{"formula": "Ti2SSe3", "case": "two-dimensional (2D) nanosheet", "xc": "DFT-PBEsol", "vacuum work function [eV]": 5.47}
{"formula": "cubic lanthanum hexaboride", "sg": "Pm-3m, no. 221", "case": "uniaxial strain ε = -1.5% along [001]", "xc": "DFT-PBEsol", "cell volume per atom [Å³ per atom]": 9.9, "experimental value": "unstrained LaB6 (Pm-3m): volume 10.26 Å³/atom (diffraction)"}
{"formula": "rhombohedral V3Nb3Si2", "sg": "R32, no. 155", "case": "in the unit cell of Ta3Nb3Si2", "xc": "DFT-PBEsol", "mean nearest-neighbour (NN) spacing [Å]": 2.605, "average distance from the V site to its 14 nearest neighbors [Å]": 2.945}
{"formula": "CrSe2", "sg": "P-3m1", "case": "+1.5% biaxial strain in the (0001) plane, other dimensions held", "xc": "DFT (LDA)", "calculated bandgap [eV]": 0.00, "experimental value": "CrSe2 (1H (trigonal prismatic) monolayer, P63/mmc): band gap 0.75 eV (monolayer, film, nanostructure, scanning tunneling spectroscopy)"}